chromium antimony triselenide (CrSbSe3) (Pnma) was studied in HSE, where its theoretical minimum direct energy gap equals 1.53 eV.
zinc aluminum sulfide (ZnAl2S4) (I-4) was studied in r²SCAN, where its net magnetic moment μ equals 0.00 Bohr magnetons per atom.
Within GGA-PBEsol, lutetium digermanate (Lu2Ge2O7) (C2/m) is found to have a theoretical band gap E_g of 3.76 eV.
Within r2SCAN+U+rVV10, CuFeBr4 (P-42c) is found to have a site magnetic moment (max.) of 3.83 Bohr magnetons, a net magnetization of 0.00 T and an energy change from FM to the most stable non-FM ordering of -8.1 meV per magnetic atom.
Within r²SCAN, Ga2Ti5N3 (R-3m) is found to have a theoretical density of 5.72 g/cm^3, a formation energy with respect to competing phases of 13 meV per atom, a cohesive energy of the solid of 5.79 eV per atom and a total density of states (TDOS) at E_F of 0.56 per eV per atom.
ordered Mg0.5Zn0.5Te (Pmc2_1) was studied in HSEsol, where its atomic volume equals 30.5 Å³ per atom.
Li2PtH2 (I4/mmm) was studied in r²SCAN, where its net magnetic moment μ equals 0.00 Bohr magnetons per atom.
Within HSE06 with spin-orbit coupling, dithallium tritelluride (Tl2Te3) (C2/c) is found to have a HSE06+SOC band gap of 0.68 eV, a HSE06 spin splitting at the valence band maximum of 0.000 meV, a HSE06 Rashba coefficient α_R at the VBM of 0.00 eV Å, a HSE06 spin splitting at the conduction band minimum of 0.000 meV, a Rashba spin-orbit coupling parameter at the bottom of the conduction band in HSE06 of 0.00 eV Å and a valence-band-edge valley splitting calculated with HSE06 of 0.000 meV. In experiments on it, the band gap is 0.7 eV (single crystal, conductivity and Hall effect).
Within vdW-DF3-opt2, CsSrI3 (Cmcm) is found to have a net magnetic moment μ of 0.00 Bohr magnetons per atom.
barium metatantalate (BaTa2O6) (P6_3/mcm) was studied in HSE, where its theoretical band gap E_g equals 5.90 eV. Experimentally, BaTa2O6 (orthorhombic) has a band gap of 4.1 eV.
LiFe3Co3P4 (P-6m2) was studied in DFT-LDA, where its formation energy equals -0.76 eV per atom.
Within r2SCAN+U, FeTi2O6 (Fddd) is found to have a net magnetic moment μ of 0.00 Bohr magnetons per atom.
Within r2SCAN+U+rVV10, CrICl2 (C2/m) is found to have a theoretical band gap E_g of 1.89 eV.
MgV3Ni2B4 (Pmmm) was studied in GGA-PBE, where its formation energy equals -0.55 eV per atom.
Within r²SCAN, RuGa2 (Fddd) is found to have a net magnetic moment μ of 0.00 Bohr magnetons per atom.
Within r²SCAN, Mg2Al2O5 (Pna2_1) is found to have a formation energy of -3.10 eV per atom.
Within r²SCAN, Cs2SiTe3 (C2/m) is found to have a net magnetic moment μ of 0.00 Bohr magnetons per atom.
Within r²SCAN, CeNiGa2 (Cmmm) is found to have a theoretical density of 7.47 g/cm^3, a formation energy with respect to competing phases of -9 meV per atom, a cohesive energy of the solid of 4.22 eV per atom and a total density of states (TDOS) at E_F of 0.95 per eV per atom.
RbTlTe2 (I-4) was studied in r²SCAN, where its net magnetic moment μ equals 0.00 Bohr magnetons per atom.
Within r2SCAN+rVV10, ScCrS3 (R-3) is found to have a formation energy of -1.56 eV per atom.
Within r²SCAN, niobium(IV) iodide (NbI4) (Cc) is found to have a formation energy of -0.54 eV per atom. Measurements on NbI4 (Cmc21) find a formation enthalpy of -260 kJ/mol.
YAgTe2 (P-42_1m) was studied in HSE, where its theoretical band gap E_g equals 1.44 eV.
Within r²SCAN, LaYbAl4 (F-43m) is found to have a shear modulus of 46.1 GPa and a Young modulus of 113 GPa.
LuGaO3 (P63/mmc) (gap: HSE06, wavelength: 589, thickness: 500) was studied in r²SCAN, where its theoretical Kane energy at the minimum direct band gap equals 2.04 eV.